Crystal  Space group  Case  Functional  Cell volume per atom [Å³/atom]  observed
W3Ti  P2/m  -  DFT (r2SCAN)  15.9  -
Ba3Zr2SnO9  P-3m1  -  PET-OMAD-S (machine-learned potential)  14.4  -
Co6GaTi2Sc3  Immm  -  DFT (PBEsol)  13.3  -
Sn3CdPb2Se6  C2/m  -  DFT (PBEsol)  26.5  -
B1 CdS  -  -  MACE-MPA-0 (machine-learned potential)  20.9  CdS (F-43m): volume 24.81 Å³/atom (diffraction)
Ru2MoW3  Cmmm  -  r2SCAN+SOC  15.2  -
Zn2CdMg2Te5  R3m  -  DFT (PBEsol)  31.3  -
AlB2-type CaSi2  P6/mmm  -  DFT (r2SCAN)  20.3  CaSi2 (P-3m1): volume 22.25 Å³/atom (diffraction)
LaPdIn2  Fm-3m  -  MS1  23.1  LaPdIn2 (Cmcm): volume 23.24 Å³/atom (diffraction)
4H-ZnS  -  -0.5% [0001] uniaxial strain  Stillinger-Weber (force field)  19.7  unstrained ZnS (4-layer polytype, P63mc): volume 19.81 Å³/atom (diffraction)
antifluorite SnMg2  -  -  DFT-LDA  24.6  volume 25.80 Å³/atom (diffraction)
Be4SeS3  I4mm  -  HSE06+D3  16.7  -
MgAu2Al  P63/mmc  -  DFT (r2SCAN)  17.9  -
double perovskite NbLa2LiO6  -  -  r2SCAN+rVV10  12.7  -
LaRhPt  Imma  -  DFT (PBEsol)  18.7  -
Ta6SeS  Pm-3  -  SevenNet-l3i5 (machine-learned potential)  17.0  -